Relaxed structures from a DFT study of interstitial Cu in Sb2Se3 (Pnma)

They can include metastable forms and reference structures, such as a clean host or a free molecule. Learned potentials proposed many of the starting structures, and made any amorphous part.

A periodic cell (CuSb48Se72, charge +3), relaxed in r2SCAN+rVV10 with forces of up to 0.11 eV/Å left:
121
Lattice="0 11.9659 11.609 0 11.9659 -11.609 -12.0115 0 11.609" pbc="T T T"
Se -0.674 10.957 -7.314
Se -0.695 14.948 -7.276
Sb -1.748 12.949 -5.485
Sb -1.749 8.946 -5.372
Sb -6.494 10.857 -3.806
Se -2.509 10.9 -3.588
Se -2.484 6.938 -3.549
Se -2.557 14.889 -3.549
Sb -0.294 10.857 -2.165
Sb -0.321 15.032 -2.211
Sb -0.389 18.916 -1.965
Sb -0.372 2.988 -1.95
Sb -0.337 6.971 -1.887
Se -5.477 9.07 -1.748
Se -5.431 12.977 -1.561
Se -1.558 12.855 -0.762
Se -1.559 4.978 -0.601
Se -1.497 8.973 -0.618
Se -1.473 16.88 -0.618
Se -1.58 20.936 -0.605
Sb -7.815 8.956 -0.55
Sb -7.792 12.949 -0.456
Sb -4.335 11.004 0.371
Sb -4.314 14.929 0.406
Sb -4.246 6.979 0.475
Sb -4.202 18.972 0.513
Se -10.495 10.99 0.604
Se -6.68 7.061 1.374
Se -6.729 10.961 1.39
Se -6.716 14.983 1.391
Sb -0.143 12.854 1.517
Sb -11.704 12.97 1.934
Se -3.486 5.078 2.235
Se -3.515 9.015 2.206
Se -3.579 12.968 2.177
Se -3.49 16.915 2.232
Se -3.466 20.867 2.246
Se -9.494 8.998 3.481
Se -9.524 12.967 3.52
Se -9.516 16.909 3.523
Sb -5.67 9.025 3.809
Sb -5.651 16.938 3.833
Sb -5.644 20.926 3.846
Sb -5.657 5.027 3.852
Sb -5.743 12.985 3.858
Se -0.598 18.907 4.217
Se -0.698 6.914 4.348
Se -0.625 10.931 4.367
Se -0.447 14.896 4.417
Se -4.424 3.081 5.143
Se -4.475 11.021 5.133
Se -4.466 14.93 5.149
Se -4.431 22.865 5.148
Sb -10.211 6.996 5.219
Se -4.483 7.062 5.178
Se -4.466 18.896 5.194
Sb -10.282 10.945 5.324
Sb -10.279 14.908 5.304
Sb -10.297 18.868 5.309
Sb -1.739 12.952 6.184
Sb -1.819 4.989 6.284
Sb -1.801 8.959 6.278
Sb -1.764 16.927 6.274
Se -7.525 5.089 6.404
Se -7.579 9.058 6.375
Se -7.581 12.964 6.371
Se -7.574 16.88 6.392
Se -7.539 20.833 6.396
Se -11.359 8.935 7.261
Se -11.418 12.923 7.272
Se -11.369 5.061 7.351
Se -11.457 16.893 7.409
Sb -6.369 7.084 7.746
Sb -6.402 10.989 7.772
Sb -6.418 14.937 7.775
Sb -6.361 18.85 7.778
Sb -6.447 3.165 7.915
Se -2.538 10.981 8.038
Se -2.522 14.961 8.033
Se -2.586 6.969 8.099
Se -8.671 2.978 9.275
Se -8.562 7.069 9.319
Se -8.571 18.869 9.311
Se -8.668 22.959 9.279
Se -8.545 11.018 9.372
Se -8.558 14.912 9.386
Sb -0.395 10.919 9.651
Se -5.477 4.913 9.845
Se -5.358 9.007 10.085
Se -5.389 16.923 10.097
Se -5.326 12.966 10.165
Se -1.561 12.964 10.964
Sb -7.814 5.028 11.084
Sb -7.729 8.99 11.137
Sb -7.727 12.967 11.201
Sb -7.758 16.964 11.156
Sb -4.253 10.984 11.981
Sb -4.255 14.968 12.031
Se -10.498 2.995 12.21
Se -10.525 18.987 12.194
Se -10.49 6.968 12.256
Se -10.444 10.993 12.454
Se -10.422 14.741 12.525
Se -6.66 6.895 12.969
Se -6.578 10.952 13.134
Se -6.605 14.967 13.149
Sb -11.712 20.963 13.54
Sb -11.705 4.974 13.563
Sb -11.724 8.947 13.621
Sb -11.652 17.035 13.648
Se -3.364 12.969 13.8
Cu -9.883 14.568 14.886
Se -9.378 16.973 15.049
Se -9.531 8.865 15.205
Sb -5.515 12.985 15.344
Se -8.828 12.616 15.562
Sb -10.304 10.753 17.114
Sb -10.314 14.98 17.544
Se -7.657 12.952 17.701
Se -11.435 8.88 18.965
Se -11.38 12.908 18.967

A periodic cell (CuSb24Se36, charge +1), relaxed in r2SCAN+rVV10 with forces of up to 0.20 eV/Å left:
61
Lattice="0 0 -11.609 0 -11.9659 0 -12.0115 0 0" pbc="T T T"
Sb -4.214 -8.947 -11.095
Sb -4.208 -0.891 -11.108
Se -10.477 -9 -10.991
Se -10.503 -5.011 -10.976
Sb -4.153 -4.906 -10.978
Se -10.473 -1.018 -10.991
Se -6.625 -8.923 -10.116
Se -6.604 -4.952 -10.123
Se -6.623 -0.969 -10.133
Sb -11.677 -10.985 -9.686
Sb -11.708 -7.008 -9.642
Sb -11.7 -2.996 -9.638
Se -3.46 -10.918 -9.297
Se -3.44 -6.947 -9.271
Se -3.433 -2.918 -9.271
Se -9.554 -6.974 -8.062
Se -9.551 -2.987 -8.055
Se -9.552 -10.966 -8.042
Sb -5.701 -6.935 -7.809
Sb -5.698 -2.911 -7.81
Sb -5.692 -10.902 -7.748
Se -0.696 -8.962 -7.279
Se -0.695 -4.966 -7.318
Se -0.7 -0.975 -7.279
Se -4.503 -8.901 -6.425
Se -4.557 -4.912 -6.435
Se -4.494 -0.935 -6.431
Sb -10.312 -8.971 -6.253
Sb -10.336 -4.988 -6.265
Sb -10.317 -0.998 -6.244
Sb -1.776 -7.005 -5.403
Sb -1.783 -2.889 -5.396
Sb -1.78 -10.933 -5.344
Se -7.566 -10.967 -5.197
Se -7.619 -7.055 -5.242
Se -7.62 -2.907 -5.24
Se -11.4 -10.952 -4.309
Se -11.424 -6.964 -4.325
Se -11.429 -2.979 -4.322
Sb -6.492 -4.972 -4.074
Sb -6.379 -8.973 -3.817
Sb -6.361 -0.96 -3.836
Se -2.531 -8.945 -3.547
Se -2.476 -4.953 -3.543
Se -2.526 -0.965 -3.542
Cu -4.531 -4.985 -2.406
Se -8.555 -8.955 -2.253
Se -8.551 -4.955 -2.291
Se -8.523 -0.965 -2.245
Sb -0.347 -8.92 -2.002
Sb -0.337 -0.958 -2
Sb -0.307 -4.942 -1.894
Se -5.329 -10.934 -1.491
Se -5.319 -7.044 -1.537
Se -5.313 -2.878 -1.516
Se -1.525 -10.919 -0.639
Se -1.545 -6.931 -0.616
Se -1.534 -2.935 -0.616
Sb -7.737 -6.941 -0.512
Sb -7.727 -2.993 -0.491
Sb -7.718 -10.952 -0.434

A periodic cell (CuSb24Se36, charge +1), relaxed in r2SCAN+rVV10 with forces of up to 0.10 eV/Å left:
61
Lattice="0 0 -11.609 0 -11.9659 0 -12.0115 0 0" pbc="T T T"
Sb -4.197 -8.958 -11.153
Sb -4.248 -4.966 -11.169
Sb -4.248 -0.979 -11.159
Se -10.543 -9.04 -10.957
Se -10.506 -5.019 -10.942
Se -10.493 -1.043 -10.947
Se -6.626 -8.957 -10.058
Se -6.619 -4.979 -10.097
Se -6.622 -0.995 -10.091
Sb -11.739 -11.058 -9.571
Sb -11.749 -6.97 -9.569
Sb -11.677 -3.02 -9.581
Se -3.438 -2.984 -9.351
Se -3.446 -10.953 -9.346
Se -3.436 -6.968 -9.349
Cu -8.908 -8.993 -9.225
Se -9.51 -10.995 -8.052
Se -9.507 -6.979 -8.069
Se -9.508 -3.001 -8.003
Sb -5.611 -10.935 -7.754
Sb -5.602 -6.945 -7.76
Sb -5.597 -2.96 -7.786
Se -0.647 -8.967 -7.276
Se -0.613 -4.996 -7.279
Se -0.609 -0.991 -7.255
Se -4.449 -8.934 -6.396
Se -4.444 -4.94 -6.392
Se -4.45 -0.957 -6.397
Sb -10.285 -8.995 -6.189
Sb -10.275 -4.953 -6.159
Sb -10.266 -1.081 -6.141
Sb -1.74 -10.965 -5.373
Sb -1.74 -6.938 -5.367
Sb -1.768 -2.968 -5.283
Se -7.54 -10.998 -5.189
Se -7.539 -7.01 -5.191
Se -7.541 -3.015 -5.178
Se -11.36 -10.953 -4.307
Se -11.357 -6.988 -4.31
Se -11.326 -3.004 -4.307
Sb -6.384 -8.995 -3.823
Sb -6.377 -5.014 -3.82
Sb -6.377 -1.014 -3.82
Se -2.52 -8.957 -3.574
Se -2.457 -4.96 -3.518
Se -2.459 -0.984 -3.523
Se -8.541 -8.977 -2.235
Se -8.544 -4.986 -2.234
Se -8.54 -0.993 -2.23
Sb -0.361 -8.926 -2.067
Sb -0.295 -4.949 -1.881
Sb -0.3 -0.943 -1.888
Se -5.341 -10.955 -1.478
Se -5.352 -6.977 -1.495
Se -5.356 -2.985 -1.488
Se -1.508 -10.897 -0.61
Se -1.516 -6.943 -0.617
Se -1.521 -2.934 -0.601
Sb -7.732 -6.971 -0.454
Sb -7.729 -10.987 -0.444
Sb -7.725 -2.997 -0.413

A periodic cell (CuSb24Se36, atomic moments summing to 0.5 μB), relaxed in r2SCAN+rVV10:
61
Lattice="0 0 -11.609 0 -11.9659 0 -12.0115 0 0" pbc="T T T"
Sb -4.288 -8.967 -11.258
Sb -4.301 -0.998 -11.28
Sb -4.275 -4.966 -11.24
Se -10.516 -8.994 -10.97
Se -10.488 -5.003 -10.982
Se -10.425 -1.05 -10.811
Se -6.671 -8.999 -10.2
Se -6.691 -5.035 -10.177
Se -6.691 -1.029 -10.199
Sb -11.693 -7.002 -9.621
Sb -11.766 -3.098 -9.588
Se -3.489 -11.009 -9.462
Sb -11.71 -10.913 -9.464
Se -3.47 -7.009 -9.428
Se -3.545 -3.001 -9.431
Se -9.537 -6.954 -8.054
Se -9.504 -10.953 -8.035
Se -9.564 -2.997 -8.042
Sb -5.69 -10.933 -7.902
Sb -5.63 -6.981 -7.868
Sb -5.75 -3.035 -7.926
Se -0.649 -8.963 -7.358
Se -0.686 -4.995 -7.291
Se -0.687 -0.973 -7.314
Se -4.571 -1.006 -6.557
Se -4.474 -8.988 -6.505
Se -4.505 -4.967 -6.511
Sb -10.294 -8.916 -6.262
Sb -10.329 -4.938 -6.201
Sb -10.329 -1.008 -6.229
Sb -1.813 -2.933 -5.351
Se -7.554 -11.036 -5.278
Sb -1.839 -10.959 -5.301
Se -7.559 -7.054 -5.251
Sb -1.796 -6.913 -5.341
Se -7.575 -3.067 -5.258
Se -11.438 -10.95 -4.331
Se -11.414 -6.98 -4.334
Se -11.428 -2.946 -4.334
Sb -6.252 -1.059 -4.089
Sb -6.391 -9.03 -3.888
Sb -6.401 -5.052 -3.883
Se -2.756 -0.984 -3.667
Se -2.536 -4.946 -3.559
Se -2.555 -8.958 -3.525
Se -8.586 -9.027 -2.339
Se -8.588 -5.034 -2.327
Se -8.489 -1.054 -2.343
Sb -0.353 -8.895 -1.994
Sb -0.359 -4.906 -1.936
Sb -11.364 -0.468 -1.656
Se -5.389 -11.001 -1.567
Se -5.411 -7.018 -1.589
Se -5.383 -3.038 -1.568
Cu -1.895 -1.11 -1.513
Se -1.547 -6.919 -0.658
Sb -7.787 -11.026 -0.538
Se -1.424 -10.908 -0.537
Sb -7.79 -7.041 -0.525
Sb -7.766 -3.066 -0.507
Se -1.6 -3.159 -0.428

A periodic cell (CuSb24Se36, atomic moments summing to 0.6 μB), relaxed in r2SCAN+rVV10 with forces of up to 0.12 eV/Å left:
61
Lattice="0 0 -11.609 0 -11.9659 0 -12.0115 0 0" pbc="T T T"
Sb -4.335 -8.958 -11.18
Sb -4.29 -1.015 -11.183
Sb -4.29 -4.943 -11.134
Se -10.539 -5.036 -10.956
Se -10.524 -1.033 -10.967
Se -10.585 -9.003 -10.917
Se -6.708 -8.98 -10.086
Se -6.666 -4.973 -10.056
Se -6.625 -1.001 -10.005
Sb -11.751 -11.028 -9.585
Sb -11.785 -6.988 -9.574
Sb -11.714 -3.019 -9.62
Se -3.477 -10.964 -9.379
Se -3.507 -6.978 -9.341
Se -3.451 -3.012 -9.345
Se -9.553 -10.99 -8.068
Se -9.579 -6.994 -8.057
Se -9.544 -2.999 -8.07
Sb -5.688 -11.063 -7.942
Sb -5.715 -6.873 -7.822
Sb -5.65 -2.969 -7.827
Se -0.652 -8.976 -7.274
Se -0.681 -4.972 -7.275
Se -0.676 -1.001 -7.274
Se -4.419 -8.949 -6.587
Se -4.476 -0.99 -6.451
Se -4.483 -4.963 -6.419
Sb -10.293 -1.032 -6.256
Sb -10.28 -9.005 -6.233
Sb -10.29 -5.029 -6.23
Sb -1.746 -6.927 -5.353
Sb -1.752 -10.942 -5.316
Se -7.61 -6.878 -5.288
Se -7.635 -3.007 -5.256
Sb -1.768 -2.97 -5.334
Se -7.508 -11.052 -5.183
Se -11.372 -10.969 -4.29
Se -11.363 -6.978 -4.32
Se -11.392 -2.985 -4.296
Sb -5.4 -9.716 -4.229
Sb -6.422 -4.995 -3.973
Sb -6.419 -1.097 -3.916
Se -2.444 -8.926 -3.524
Se -2.522 -4.975 -3.534
Se -2.527 -0.976 -3.53
Cu -6.881 -7.883 -3.314
Se -8.579 -1.014 -2.269
Se -8.65 -8.972 -2.164
Se -8.58 -4.972 -2.242
Sb -0.348 -4.956 -1.958
Sb -0.349 -0.957 -1.972
Sb -0.269 -8.938 -1.842
Se -5.467 -7.01 -1.47
Se -5.409 -11.016 -1.42
Se -5.386 -2.995 -1.426
Se -1.567 -10.926 -0.62
Se -1.571 -6.94 -0.616
Se -1.557 -2.955 -0.636
Sb -7.834 -10.943 -0.48
Sb -7.814 -3.018 -0.499
Sb -7.857 -7.011 -0.386

A periodic cell (CuSb24Se36, charge -1), relaxed in r2SCAN+rVV10 with forces of up to 0.11 eV/Å left:
61
Lattice="0 0 -11.609 0 -11.9659 0 -12.0115 0 0" pbc="T T T"
Sb -4.296 -8.952 -11.253
Sb -4.345 -0.981 -11.295
Sb -4.215 -4.934 -11.245
Se -10.498 -5.038 -11.025
Se -10.512 -9.035 -10.919
Se -10.435 -1.02 -10.834
Se -6.686 -8.95 -10.181
Se -6.678 -4.988 -10.175
Se -6.724 -0.988 -10.202
Sb -11.772 -6.968 -9.621
Sb -11.758 -3.102 -9.601
Sb -11.776 -11.015 -9.412
Se -3.546 -10.974 -9.43
Se -3.498 -6.963 -9.405
Se -3.566 -2.963 -9.417
Se -9.524 -10.973 -8.064
Se -9.558 -6.981 -8.1
Se -9.539 -3.044 -8.113
Sb -5.798 -3.034 -7.967
Sb -5.759 -10.876 -7.918
Sb -5.687 -6.937 -7.901
Se -0.669 -8.981 -7.376
Se -0.678 -1.042 -7.407
Se -0.687 -5.021 -7.348
Se -4.611 -0.965 -6.571
Se -4.537 -8.943 -6.511
Se -4.557 -4.926 -6.513
Sb -10.31 -8.934 -6.288
Sb -10.341 -1.065 -6.268
Sb -10.352 -4.997 -6.225
Se -7.581 -10.998 -5.267
Sb -1.885 -10.966 -5.258
Sb -1.795 -7.047 -5.252
Se -7.609 -3.022 -5.254
Sb -1.81 -3.021 -5.321
Se -7.574 -7.021 -5.244
Se -11.415 -11.012 -4.482
Se -11.37 -6.998 -4.384
Se -11.412 -2.981 -4.373
Sb -6.204 -1.024 -4.195
Sb -6.349 -8.996 -3.924
Sb -6.398 -5.015 -3.91
Se -2.731 -1.028 -3.635
Se -2.436 -9.027 -3.496
Se -2.54 -5.007 -3.542
Se -8.564 -8.973 -2.351
Se -8.587 -4.987 -2.33
Se -8.504 -0.996 -2.325
Sb -0.374 -4.979 -1.81
Sb -11.228 -0.275 -1.706
Se -5.384 -10.944 -1.552
Sb -12.008 -9.234 -1.612
Se -5.39 -6.975 -1.608
Cu -1.652 -1.093 -1.571
Se -5.402 -2.99 -1.548
Sb -7.805 -10.974 -0.554
Sb -7.78 -6.979 -0.561
Se -1.537 -6.963 -0.586
Sb -7.785 -3.025 -0.481
Se -1.611 -10.923 -0.433
Se -1.634 -3.16 -0.435

A periodic cell (CuSb24Se36, charge -1), relaxed in r2SCAN+rVV10 with forces of up to 0.15 eV/Å left:
61
Lattice="0 0 -11.609 0 -11.9659 0 -12.0115 0 0" pbc="T T T"
Sb -4.227 -8.957 -11.212
Sb -4.254 -4.953 -11.212
Sb -4.252 -0.955 -11.238
Se -10.456 -8.945 -11.033
Se -10.474 -4.994 -10.944
Se -10.395 -0.98 -10.781
Se -6.639 -4.954 -10.158
Se -6.632 -0.974 -10.173
Se -6.647 -8.917 -10.145
Sb -11.763 -10.849 -9.628
Sb -11.676 -6.983 -9.631
Se -3.511 -10.932 -9.386
Se -3.457 -6.92 -9.375
Sb -11.714 -3.051 -9.435
Se -3.471 -2.95 -9.401
Se -9.535 -10.881 -8.103
Se -9.485 -6.964 -8.082
Se -9.468 -2.968 -8.047
Sb -5.726 -10.867 -7.881
Sb -5.642 -6.908 -7.854
Sb -5.666 -2.944 -7.873
Se -0.614 -4.963 -7.384
Se -0.667 -0.922 -7.382
Se -0.67 -8.895 -7.293
Se -4.499 -8.921 -6.488
Se -4.477 -4.912 -6.477
Se -4.53 -0.919 -6.518
Sb -10.299 -8.921 -6.268
Sb -10.274 -4.964 -6.254
Sb -10.322 -0.935 -6.264
Sb -1.827 -10.871 -5.379
Sb -1.754 -6.881 -5.27
Sb -1.827 -2.861 -5.276
Se -7.544 -10.973 -5.233
Se -7.539 -6.984 -5.214
Se -7.529 -2.986 -5.212
Se -11.37 -2.925 -4.476
Se -11.441 -10.952 -4.356
Se -11.349 -6.908 -4.343
Sb -6.227 -0.994 -4.021
Sb -6.353 -8.975 -3.882
Sb -6.328 -4.994 -3.877
Se -2.553 -0.895 -3.605
Se -2.519 -8.897 -3.546
Se -2.453 -4.864 -3.499
Cu -0.711 -11.916 -2.359
Se -8.527 -8.948 -2.298
Se -8.524 -4.952 -2.322
Se -8.432 -0.928 -2.319
Sb -0.336 -8.913 -1.836
Sb -0.231 -4.887 -1.779
Se -5.348 -6.95 -1.56
Se -5.335 -2.953 -1.567
Se -5.328 -10.909 -1.522
Sb -11.252 -1.797 -1.527
Se -1.555 -6.886 -0.6
Sb -7.75 -2.956 -0.559
Sb -7.724 -10.917 -0.478
Se -1.57 -10.742 -0.5
Sb -7.728 -6.949 -0.496
Se -1.489 -2.972 -0.529

A periodic cell (CuSb24Se36, charge +1), relaxed in r2SCAN+rVV10 with forces of up to 0.13 eV/Å left:
61
Lattice="0 0 -11.609 0 -11.9659 0 -12.0115 0 0" pbc="T T T"
Sb -4.234 -8.964 -11.156
Sb -4.294 -4.974 -11.165
Sb -4.295 -0.992 -11.166
Se -10.587 -9.112 -10.971
Se -10.557 -5.086 -10.963
Se -10.562 -1.105 -10.961
Se -6.669 -4.995 -10.097
Se -6.667 -1.001 -10.091
Se -6.656 -8.959 -10.039
Sb -11.826 -11.119 -9.61
Sb -11.779 -7.033 -9.59
Sb -11.746 -3.094 -9.612
Se -3.478 -10.971 -9.351
Se -3.481 -6.981 -9.348
Se -3.491 -2.998 -9.35
Cu -8.94 -9.081 -9.247
Se -9.596 -11.056 -8.073
Se -9.549 -7.064 -8.079
Se -9.566 -3.074 -8.028
Sb -5.644 -10.95 -7.768
Sb -5.654 -6.965 -7.764
Sb -5.655 -2.974 -7.789
Se -0.702 -9.03 -7.28
Se -0.668 -5.066 -7.3
Se -0.669 -1.06 -7.276
Se -4.494 -8.947 -6.396
Se -4.498 -4.948 -6.396
Se -4.501 -0.981 -6.396
Sb -10.34 -9.084 -6.196
Sb -10.33 -5.023 -6.181
Sb -10.317 -1.16 -6.177
Sb -1.792 -11.028 -5.401
Sb -1.799 -7.021 -5.386
Sb -1.828 -3.035 -5.322
Se -7.586 -11.014 -5.193
Se -7.589 -7.03 -5.191
Se -7.602 -3.04 -5.175
Se -11.417 -11.029 -4.325
Se -11.42 -7.051 -4.313
Se -11.387 -3.075 -4.336
Sb -6.433 -9.016 -3.819
Sb -6.427 -5.036 -3.825
Sb -6.436 -1.037 -3.818
Se -2.576 -9.027 -3.59
Se -2.519 -1.053 -3.552
Se -2.532 -5.026 -3.547
Se -8.594 -8.993 -2.234
Se -8.588 -5.004 -2.227
Se -8.596 -1.008 -2.226
Sb -0.407 -8.989 -2.096
Sb -0.378 -5.021 -1.937
Sb -0.37 -1.019 -1.912
Se -5.388 -10.973 -1.488
Se -5.4 -6.996 -1.49
Se -5.407 -2.995 -1.485
Se -1.562 -10.966 -0.63
Se -1.57 -7.02 -0.638
Se -1.582 -3.006 -0.612
Sb -7.774 -11.004 -0.45
Sb -7.781 -6.984 -0.449
Sb -7.774 -3.016 -0.41

A periodic cell (CuSb24Se36, charge +1), relaxed in r2SCAN+rVV10 with forces of up to 0.11 eV/Å left:
61
Lattice="0 0 -11.609 0 -11.9659 0 -12.0115 0 0" pbc="T T T"
Sb -4.197 -8.963 -11.164
Sb -4.247 -4.966 -11.17
Sb -4.253 -0.986 -11.172
Se -10.548 -9.048 -10.997
Se -10.509 -5.025 -10.966
Se -10.518 -1.046 -10.971
Se -6.624 -4.991 -10.108
Se -6.627 -0.996 -10.104
Se -6.607 -8.958 -10.035
Sb -11.754 -11.055 -9.598
Sb -11.739 -6.976 -9.605
Sb -11.703 -3.026 -9.612
Se -3.445 -10.966 -9.354
Se -3.435 -6.971 -9.357
Se -3.447 -2.988 -9.354
Cu -8.903 -8.994 -9.277
Se -9.523 -10.986 -8.082
Se -9.506 -6.997 -8.088
Se -9.519 -2.996 -8.041
Sb -5.618 -10.944 -7.776
Sb -5.611 -6.957 -7.781
Sb -5.612 -2.969 -7.788
Se -0.654 -8.969 -7.292
Se -0.619 -5 -7.312
Se -0.621 -0.992 -7.294
Se -4.455 -8.944 -6.414
Se -4.454 -4.939 -6.4
Se -4.462 -0.973 -6.403
Sb -10.293 -8.983 -6.205
Sb -10.283 -4.928 -6.189
Sb -10.275 -1.068 -6.189
Sb -1.745 -10.961 -5.404
Sb -1.748 -6.947 -5.401
Sb -1.777 -2.978 -5.322
Se -7.547 -11.011 -5.202
Se -7.541 -7.024 -5.202
Se -7.557 -3.033 -5.18
Se -11.372 -10.962 -4.327
Se -11.366 -6.984 -4.334
Se -11.334 -3.004 -4.344
Sb -6.38 -9.008 -3.837
Sb -6.367 -5.028 -3.841
Sb -6.377 -1.026 -3.842
Se -2.53 -8.957 -3.605
Se -2.465 -4.964 -3.551
Se -2.471 -0.995 -3.558
Se -8.543 -8.986 -2.255
Se -8.537 -4.998 -2.245
Se -8.541 -1 -2.241
Sb -0.365 -8.927 -2.104
Sb -0.311 -4.952 -1.913
Sb -0.322 -0.946 -1.916
Se -5.342 -10.963 -1.491
Se -5.346 -6.99 -1.506
Se -5.358 -2.993 -1.498
Se -1.523 -10.897 -0.646
Se -1.522 -6.949 -0.646
Se -1.537 -2.944 -0.621
Sb -7.735 -11.004 -0.471
Sb -7.73 -6.98 -0.475
Sb -7.724 -3.013 -0.423

A periodic cell (CuSb24Se36, atomic moments summing to 0.5 μB), relaxed in r2SCAN+rVV10 with forces of up to 0.15 eV/Å left:
61
Lattice="0 0 -11.609 0 -11.9659 0 -12.0115 0 0" pbc="T T T"
Sb -4.016 -8.964 -11.226
Sb -4.241 -4.96 -11.18
Sb -4.247 -0.98 -11.177
Se -10.579 -9.044 -10.984
Se -10.533 -5.036 -10.968
Se -10.534 -1.031 -10.976
Se -6.615 -4.981 -10.104
Se -6.617 -0.997 -10.096
Se -6.593 -8.949 -10.003
Sb -11.828 -11.057 -9.633
Sb -11.802 -6.98 -9.589
Sb -11.706 -3.028 -9.614
Se -3.429 -10.952 -9.362
Se -3.408 -6.974 -9.374
Se -3.444 -2.983 -9.354
Cu -8.861 -9.004 -9.327
Se -9.575 -10.972 -8.107
Se -9.547 -7.018 -8.108
Se -9.506 -3.012 -8.065
Sb -5.632 -10.912 -7.818
Sb -5.603 -6.978 -7.827
Sb -5.603 -2.964 -7.766
Se -0.686 -8.967 -7.281
Se -0.634 -4.997 -7.322
Se -0.637 -1.003 -7.317
Se -4.465 -8.945 -6.42
Se -4.453 -4.947 -6.404
Se -4.472 -0.953 -6.408
Sb -10.308 -9.003 -6.229
Sb -10.29 -4.944 -6.207
Sb -10.284 -1.078 -6.229
Sb -1.749 -10.972 -5.378
Sb -1.749 -6.943 -5.375
Sb -1.782 -2.98 -5.309
Se -7.561 -11.001 -5.202
Se -7.561 -7.025 -5.2
Se -7.56 -3.028 -5.177
Se -11.366 -10.978 -4.339
Se -11.365 -6.979 -4.332
Se -11.337 -3.009 -4.347
Sb -6.398 -9.008 -3.834
Sb -6.379 -5.038 -3.834
Sb -6.386 -1.014 -3.836
Se -2.527 -8.966 -3.595
Se -2.466 -4.949 -3.529
Se -2.467 -1 -3.532
Se -8.536 -8.982 -2.215
Se -8.53 -5.01 -2.22
Se -8.535 -0.976 -2.216
Sb -0.36 -8.932 -2.065
Sb -0.282 -4.92 -1.912
Sb -0.286 -0.999 -1.922
Se -5.314 -10.947 -1.49
Se -5.32 -6.99 -1.505
Se -5.36 -2.984 -1.498
Se -1.543 -6.966 -0.657
Se -1.542 -10.884 -0.636
Se -1.543 -2.951 -0.603
Sb -7.697 -10.97 -0.421
Sb -7.683 -7.004 -0.413
Sb -7.739 -3.007 -0.435

A periodic cell (CuSb48Se72, charge +2, atomic moments summing to 0.7 μB), relaxed in r2SCAN+rVV10:
121
Lattice="0 11.9659 11.609 0 11.9659 -11.609 -12.0115 0 11.609" pbc="T T T"
Se -0.645 10.97 -7.334
Se -0.667 14.958 -7.31
Sb -1.776 12.971 -5.372
Sb -1.789 8.962 -5.339
Sb -6.371 10.952 -3.846
Se -2.534 10.975 -3.555
Se -2.529 14.96 -3.569
Se -2.509 7.01 -3.549
Se -8.541 10.971 -2.255
Sb -0.408 2.993 -2.111
Sb -0.374 10.966 -1.957
Sb -0.354 14.957 -1.985
Sb -0.379 18.95 -1.957
Sb -0.356 6.973 -1.924
Se -5.367 8.985 -1.5
Se -5.352 12.973 -1.508
Se -5.356 16.951 -1.51
Se -1.531 4.995 -0.63
Se -1.558 8.992 -0.608
Se -1.557 12.983 -0.632
Se -1.559 16.942 -0.632
Se -1.564 20.937 -0.613
Sb -7.742 12.941 -0.499
Sb -7.741 8.954 -0.441
Sb -4.278 6.985 0.439
Sb -4.275 10.966 0.436
Sb -4.197 14.965 0.441
Sb -4.277 18.971 0.436
Se -10.509 10.941 0.64
Se -6.662 6.985 1.492
Se -6.652 10.978 1.493
Se -6.619 14.958 1.522
Sb -11.724 12.904 2.021
Se -3.487 4.998 2.249
Se -3.486 8.979 2.249
Se -3.464 12.97 2.247
Se -3.468 16.964 2.245
Se -3.487 20.954 2.246
Cu -8.886 14.96 2.387
Se -9.491 12.941 3.527
Se -9.484 16.976 3.536
Se -9.51 8.945 3.558
Sb -5.654 5.003 3.827
Sb -5.656 9 3.808
Sb -5.641 12.979 3.806
Sb -5.643 16.963 3.806
Sb -5.653 20.946 3.809
Se -0.638 6.985 4.276
Se -0.664 10.995 4.318
Se -0.664 14.963 4.326
Se -0.662 18.929 4.316
Se -4.476 3.006 5.181
Se -4.484 7.002 5.183
Se -4.475 10.978 5.181
Se -4.483 14.969 5.182
Se -4.476 18.963 5.181
Se -4.484 22.943 5.185
Sb -10.263 6.94 5.313
Sb -10.34 14.961 5.431
Sb -10.344 10.846 5.453
Sb -10.338 19.085 5.463
Sb -1.775 4.988 6.236
Sb -1.754 12.959 6.215
Sb -1.75 16.966 6.215
Sb -1.791 8.996 6.271
Se -7.553 0.989 6.418
Se -7.552 4.982 6.419
Se -7.563 8.976 6.422
Se -7.568 12.961 6.405
Se -7.565 16.943 6.407
Se -7.559 20.926 6.417
Se -11.393 4.987 7.318
Se -11.368 8.986 7.273
Se -11.385 12.967 7.279
Se -11.384 16.958 7.279
Sb -6.367 2.983 7.781
Sb -6.369 6.98 7.767
Sb -6.383 10.977 7.773
Sb -6.386 14.95 7.758
Sb -6.379 18.924 7.774
Se -2.584 14.964 8.033
Se -2.538 6.979 8.052
Se -2.517 10.95 8.057
Se -8.55 2.992 9.336
Se -8.549 14.958 9.346
Se -8.544 6.978 9.351
Se -8.55 10.969 9.35
Se -8.548 18.948 9.351
Sb -0.36 10.978 9.684
Se -5.371 8.977 10.105
Se -5.373 12.971 10.105
Se -5.371 16.954 10.105
Se -1.532 12.971 10.977
Sb -7.746 5.001 11.109
Sb -7.758 12.957 11.15
Sb -7.756 16.945 11.148
Sb -7.745 8.983 11.165
Sb -4.283 10.992 12.046
Sb -4.288 14.971 12.053
Se -10.52 2.986 12.247
Se -10.493 10.993 12.228
Se -10.484 14.96 12.224
Se -10.495 18.93 12.226
Se -10.502 7.011 12.258
Se -6.656 6.979 13.1
Se -6.667 10.973 13.098
Se -6.664 14.962 13.103
Sb -11.714 5.059 13.638
Sb -11.685 9.019 13.601
Sb -11.686 12.984 13.573
Sb -11.684 16.95 13.571
Sb -11.69 20.916 13.595
Se -3.489 12.967 13.857
Se -9.506 12.996 15.147
Se -9.506 16.93 15.149
Se -9.508 9.02 15.174
Sb -5.655 12.977 15.435
Sb -10.264 11.032 16.924
Sb -10.29 14.967 16.992
Se -11.373 8.975 18.885
Se -11.398 12.974 18.929
